Na2BaSi4 (Ima2): calculated and measured properties

Volume. Experiment gives 26.21 Å³/atom (296 K, diffraction). Calculations give 26.8 Å³/atom with PET-OMat-S (machine-learned potential), 25.96 Å³/atom with r2SCAN+D4, 26.14 Å³/atom with hybrid DFT (HSE06), 25.87 Å³/atom with r2SCAN+rVV10, 26.34 Å³/atom with DFT (PBE) and 26.31 Å³/atom with DFT (r2SCAN).